2H-Si0.5Ge0.5; HSE06; calculated E_g: 1.00 eV [measured: Si0.5Ge0.5 (alloy, amorphous): optical gap = 1.43 eV (film, hydrogenated a-Si,Ge:H, about 50 at.% Ge, magnetron sputtered, Tauc plot)]
cubic perovskite strontium titanate, +1% uniaxial deformation along [110]; HSE06; calculated E_g: 3.30 eV [measured: unstrained SrTiO3 (cubic perovskite, Pm-3m): band gap = 3.25 eV]
titanium dioxide-II, +1.6% uniaxial deformation along [001]; optB88-vdW; calculated E_g: 2.50 eV [measured: TiO2 (Pbcn): band gap = 3.18 eV (powder, nanostructure, valence-loss EELS and UV-VIS diffuse reflectance)]
Mg3VN3 (space group Cmcm); PBEsol; calculated E_g: 0.51 eV
Mn3Zn2In (space group P4/mmm), at the lattice parameters of Mn3Zn2Al; revPBE; calculated E_g: 0.00 eV
wurtzite magnesium oxide (space group P63mc); PBE; calculated E_g: 3.41 eV [measured: MgO (Fm-3m): band gap = 7.77 eV]
B20 CoGe (space group P213), at 4 GPa; LDA; calculated E_g: 0.00 eV [measured: CoGe (P213) at ambient pressure: band gap = 0 eV (metallic, no gap)]
ilmenite CdSnO3 (space group R-3); HSE06@PBE; calculated E_g: 2.68 eV [measured: band gap = 3.07 eV (ilmenite)]
potassium hexabromoselenate (space group Fm-3m), +1% uniaxial deformation along [110]; PBE0; calculated E_g: 3.10 eV
α-cesium lead bromide; PBE; calculated E_g: 1.61 eV
La2NiS4 (space group I4/mmm); PBE; calculated E_g: 0.00 eV
Ag3BiO3 (space group R3c); mBJ; calculated E_g: 2.13 eV
Ga2NAs (space group P3m1), +0.5% biaxial strain in the (10-10) plane; PBE; calculated E_g: 0.00 eV
h-BN (space group P63/mmc); HSE06; calculated E_g: 4.85 eV [measured: band gap = 6.4 eV (hexagonal, approximate)]
LiMn4O8 (space group R-3m), +2% uniaxial strain along [0001]; PBEsol; calculated E_g: 0.00 eV
FeCo2Ni (space group P2/m), at the lattice parameters of FeCo2Pd; PBEsol; calculated E_g: 0.00 eV
TaNb2VO10 (space group Pm); HSE06; calculated E_g: 2.82 eV
niobium dioxide, isolated sheet, biaxially strained in plane by +1%; MS2; calculated E_g: 0.00 eV
ZnSn3O4, sheet; HSE06; calculated E_g: 3.45 eV
TiVW (space group Imma), at the lattice parameters of ZrVW; PBEsol; calculated E_g: 0.00 eV
Ta2Mo2Co11Ni (space group Amm2), ε_biax = -1.5% in the (001) plane; PBE; calculated E_g: 0.00 eV
Cs2MnS2 (space group Ibam), -1.5% uniaxial strain along [001]; WC; calculated E_g: 1.00 eV
rhombohedral barium titanate (space group R3m); PBE; calculated E_g: 2.57 eV [measured: BaTiO3 (tetragonal, P4mm): band gap = 3.3 eV]
Cd2HfTiO6 (space group R3); PBEsol; calculated E_g: 2.44 eV